Simulation summary

[DFT-PBE] NaScSn (Pnma): net magnetization = 0.00 μB/atom
[DFT (r2SCAN)] BaCu2Cd(CN)6 (P1): volume = 20.1 Å³/atom
[DFT (r2SCAN)] B20 MnGe: volume = 14.3 Å³/atom
[DFT-PBE] Zr2Ni2InSb (P-4m2): ρ = 7.66 g/cm3, energy relative to competing phases = -79 meV per atom, energy of cohesion = 5.11 eV/atom, electronic density of states at the Fermi level N(EF) = 0.02 per eV per atom
[DFT (r2SCAN)] LuRh3B2 (P6/mmm): volume = 12.9 Å³/atom
[DFT-PBE] SrAu (Pm-3m): net magnetization = 0.00 μB/atom
[r2SCAN+rVV10] Li4ScMgBi3 (R3m): ρ = 5.92 g/cm3, energy relative to competing phases = 24 meV per atom, energy of cohesion = 2.86 eV/atom
[hybrid DFT (HSE06)] Sr2MgSi2O7 (P21/c): heat of formation = -3.08 eV/atom [expt.: Sr2MgSi2O7 (P-421m): formation enthalpy = -921.74 kcal/mol, or -3.3309 eV/atom (298 K)]
[r2SCAN+rVV10] MgPt(CN)6 (Fm-3m): net magnetization = 0.00 μB/atom
[DFT-PBE] Sc3Al (P63/mmc): ρ = 3.08 g/cm3, energy relative to competing phases = -6 meV per atom, energy of cohesion = 4.22 eV/atom, electronic density of states at the Fermi level N(EF) = 1.44 per eV per atom
[hybrid DFT (HSE06)] Cs2CaMgF6 (Fm-3m): volume = 16.6 Å³/atom
[a Pourbaix diagram (r2SCAN, with tabulated energies of ions and oxides)] PtSbS (P213): dissolved plus gaseous atom fraction on an O- and H-free basis (pH = 1, E = 0.8 V) = 33 %, volume ratio of oxygen-containing solid products to the parent phase at pH 1 and 0.8 V = 0.6, ΔG_pbx (pH 1, 0.8 V) = 1.41 eV/atom
[DFT (r2SCAN)] MgZrS2 (P63/mmc): heat of formation = -1.69 eV/atom
[r2SCAN+rVV10] LaCrS3 (Pnma): volume = 19.6 Å³/atom
[r2SCAN+U] CaMn4Si5O15 (P-1): ρ = 3.60 g/cm3, energy relative to competing phases = -5 meV per atom [expt.: density = 3.727 g/cm³ (rhodonite, X-ray density)]
[DFT (r2SCAN)] Ca2Pt9B4 (P-6m2): net magnetization = 0.00 μB/atom